DFT results

At the GGA-PBEsol level, Pd5Mg (P-62m) shows a ρ(300 K) of 19.9 μΩ·cm.

According to SCAN+rVV10, ZrFe4Au (F-43m) has a magnetization M of 1.54 μ_B/atom.

According to HSE, BaPd2Ag4 (I4/mmm) has a lowest optical-branch frequency at the BZ center (negative for an imaginary mode) of 59.52 cm-1.

At the GGA-PBEsol level, HfGaAl2 (P4/mmm) shows an ab-plane ρ × λ of 8.834 10⁻¹⁶ Ω m², a ρ0 × λ (∥ c) of 8.644 10⁻¹⁶ Ω m², a Voigt-Reuss-Hill Poisson ratio ν_VRH of 0.279, a vL (polycrystal) of 4.895 km/s, a transverse sound velocity vt of the polycrystalline aggregate of 2.711 km/s and a Debye temperature derived from elastic moduli of 353.1 K.

At the DFT-LDA level, Pb3SnS4 (R-3m) (remark: without LO-TO splitting) shows a maximum zone-center phonon frequency (no LO-TO splitting) of 237 cm-1.

According to GGA-PBEsol, TiVRhGa (F-43m) has a calculated band gap Eg of 0.00 eV.

At the SevenNet-l3i5 (machine-learned potential) level, BaPd2Al (P63/mmc) shows an average volume per atom of 24.5 Å^3/atom.

At the GGA-PBEsol level, V4Fe3Co3Al2 (I4/mmm) shows a ρ of 7.283 g/cc, a mean nearest-neighbor separation of 2.425 Å, a cell parameter a of 3.999 Å, a c of 17.17 Å, a mean nearest-neighbour (NN) distance of iron for a coordination number of 14 of 2.623 Å and a mean nearest-neighbour (NN) distance of cobalt for a coordination number of 14 of 2.622 Å.

According to rev-vdW-DF2, HfTi2Te6 (P-31m) (ε_biax = -3% in the (0001) plane, all other strains zero) has a D(E) averaged from about 0.2 eV below to about 0.2 eV above EF of 0.486 states/eV per atom.

At the DFT-LDA level, Mg3SeS2 (Cmcm) (remark: doubtful: it includes the strain energy of another functional's geometry) shows an enthalpy of formation of -1.47 eV/atom.

At the vdW-DF3-opt2 level, Sr2GeO4 (I4/mmm) shows an average volume per atom of 12.9 Å^3/atom.

At the PET-OMat-S (machine-learned potential) level, TiRh2Ge2 (I4/mmm) shows an enthalpy of formation of -0.41 eV/atom.

According to HSE06+D3(BJ), CuAlS2 (Pm) (under 0.5 GPa pressure) has an average volume per atom of 17.0 Å^3/atom. When CuAlS2 (I-42d) at ambient pressure is measured, the volume is 18.57 Å³/atom (diffraction).

At the r²SCAN level, MgCdS2 (P-4m2) shows an average volume per atom of 24.0 Å^3/atom.

According to r²SCAN, MgAs2S6 (C2/m) (remark: doubtful: it relaxed to a cell whose proportions differ from the given one's by over 8%) has an enthalpy of formation of -0.27 eV/atom.

According to r²SCAN, Y2CN2O2 (P-3m1) (biaxially strained by +1.5% in the (0001) plane) has a strain-induced change in total energy of 3.878 meV atom⁻¹ and a mean in-plane stress (negative in compression) of 3.140 GPa.